Calculated properties

Q: What does SevenNet-0 (machine-learned potential) give for Sc4HfTaCo6 (I4/mmm, no. 139)?
A: The enthalpy of formation is -0.4 eV per atom.

Task: estimate the PET-OMat-S (machine-learned potential) result for Si10GeC (Cm).
Answer: V/N 19 A^3/atom

Q: What does PBEsol give for LiCaP (P4/nmm, no. 129)?
A: The arithmetic mean of the Voigt and Reuss shear moduli is 40.28 GPa, the VRH-averaged elastic modulus E is 96.31 GPa, the c11 is 120.3 GPa, the c12 is 16.78 GPa and the c13 is 34.44 GPa.

Task: estimate the r2SCAN result for TaMo2CrO6 (R3, no. 146) (remark: doubtful).
Answer: calculated density 8.046 g cm⁻³, average nearest-neighbour interatomic distance 2.020 angstrom, unit-cell edge length a 4.850 angstrom, lattice constant c 15.83 angstrom and Ta-site bond length averaged over the 6 nearest neighbours 2.119 angstrom

Task: estimate the PBEsol result for wurtzite ZnO (P63mc, no. 186).
Answer: V/N 12 A^3/atom
In the lab, ZnO (P63mc) shows a volume of 11.90 Å³/atom (298 K, diffraction).

Task: estimate the MS-PBEl result for La2AlNiO6 (C2/m, no. 12).
Answer: magnetization M 0.1 μB/atom

Q: What does PBEsol give for CsCuTe (P21/m, no. 11)?
A: The V/N is 40 A^3/atom.

Q: What does PET-OMat-S (machine-learned potential) give for Mg2CdZn2Se5 (R3m, no. 160)?
A: The V/N is 26 A^3/atom.

Q: What does PBEsol give for Sn5S2Se2Te (R3m) (-1.2% biaxial strain in the (10-10) plane)?
A: The strain-induced change in total energy is 1.994 meV atom⁻¹ and the average in-plane normal stress (+ tensile, − compressive) is -1.000 GPa.

Task: estimate the HSE06 result for SnGe5Se5Te (P3m1, no. 156) (at 1 GPa) (remark: without LO-TO splitting).
Answer: top zone-centre optical mode 207 cm^-1

Task: estimate the PBEsol result for Fe9Zn2Cd (Cmmm, no. 65) (remark: doubtful).
Answer: bulk elastic modulus 182 GPa

Task: estimate the PBEsol result for NbMoB2 (Amm2).
Answer: Poisson's ratio νH in the Hill approximation 0.224, longitudinal acoustic velocity (polycrystalline average) 8.374 km s⁻¹, S-wave velocity of the polycrystalline material 4.997 km s⁻¹ and θD from elastic constants 748.2 K

Q: What does rev-vdW-DF2 give for LiCuC2 (P4/mmm, no. 123)?
A: The calculated electronic band gap is 0.0 eV.

Q: What does r2SCAN give for Nb5Ir (Cmmm, no. 65)?
A: The calculated electronic band gap is 0.0 eV.

Task: estimate the PBEsol result for Co4Ni (I4/m, no. 87).
Answer: longitudinal acoustic velocity (polycrystalline average) 6.483 km s⁻¹, S-wave velocity of the polycrystalline material 3.521 km s⁻¹ and θD from elastic constants 535.8 K

Task: estimate the LDA result for InFeNAs (R3m, no. 160) (remark: doubtful).
Answer: spin polarization P close to the Fermi level -17.68 %

Task: estimate the Stillinger-Weber (force field) result for Cd3ZnSe3Te (Cm, no. 8) (+1.5% uniaxial deformation along [100], cell otherwise fixed).
Answer: lowest Γ-point phonon frequency excluding acoustic modes (imaginary reported as negative) 65.21 cm^-1

Q: What does PET-MAD-S 1.6 (machine-learned potential) give for BaCaF4 (I41/amd, no. 141) (fixed SrCaF4 cell)?
A: The lowest Γ-point phonon frequency excluding acoustic modes (imaginary reported as negative) is 116.2 cm^-1.

Task: estimate the r2SCAN result for CsAu3S2 (P-3m1, no. 164).
Answer: enthalpy of formation -0.6 eV per atom

Task: estimate the r2SCAN result for MgPd2Zn (Cmmm, no. 65).
Answer: density of states within about 0.2 eV of the Fermi energy 0.280 states/eV per atom, mean Fermi speed 8.468 10⁵ m/s, direction-averaged Drude plasma frequency 6.989 eV and ρ0λ averaged over transport directions 11.57 10⁻¹⁶ Ω m²

Task: estimate the HSE06 result for K4SeSO6 (P3m1, no. 156) (-3% (0001) biaxial strain, out-of-plane dimension fixed).
Answer: calculated electronic band gap 5.9 eV

Q: What does PET-MAD-S 1.6 (machine-learned potential) give for In5GaAsPSb4 (Cm, no. 8) (+1% uniaxial deformation along [100], cell otherwise fixed)?
A: The strain-induced change in total energy is 0.696 meV atom⁻¹ and the stress along the uniaxial loading direction (positive for tension) is 0.714 GPa.

Q: What does r2SCAN give for Zr2VAl3 (R-3m, no. 166) (-1.2% strain applied along the [0001] axis)?
A: The magnetization M is 0.2 μB/atom.

Task: estimate the PBEsol result for ε-In2S3 (at 4 GPa).
Answer: V/N 21 A^3/atom
In the lab, In2S3 (R-3c) at ambient pressure shows a volume of 21.83 Å³/atom (diffraction).

Task: estimate the r2SCAN result for InAl2NAs2 (Cm) (at 12 GPa).
Answer: lowest Γ-point phonon frequency excluding acoustic modes (imaginary reported as negative) 56.68 cm^-1

Task: estimate the PBEsol result for NbNi (P4/nmm).
Answer: V/N 14 A^3/atom

Task: estimate the r2SCAN+D3(BJ) result for Rb2HfIBr5 (I4mm).
Answer: V/N 35 A^3/atom

Q: What does r2SCAN+SOC give for chalcopyrite CuTlSe2?
A: The enthalpy of formation is -0.3 eV per atom.
Experimentally, CuTlSe2 (I-42d) has a formation enthalpy of -97.91 kJ/mol (298 K, EMF with Cu4RbCl3I2 solid electrolyte).

Task: estimate the rMS-RPBEl result for WAlO4 (Cmmm, no. 65) (-3% strain applied along the [001] axis).
Answer: density of states within about 0.2 eV of the Fermi energy 0.194 states/eV per atom, strain-induced change in total energy 11.83 meV atom⁻¹ and stress along the uniaxial loading direction (positive for tension) -12.53 GPa

Q: What does HISS give for Ga2Al2PN3 (Pmm2, no. 25)?
A: The calculated direct band gap is 1.024 eV.

Q: What does HSE06 give for Ti2PtNiAl2 (P-6m2, no. 187) (remark: doubtful: it includes the strain energy of another functional's geometry)?
A: The enthalpy of formation is -0.8 eV per atom.

Task: estimate the vdW-DF3-opt2 result for Zr2TiNb6 (Fmmm, no. 69).
Answer: density of states within about 0.2 eV of the Fermi energy 1.616 states/eV per atom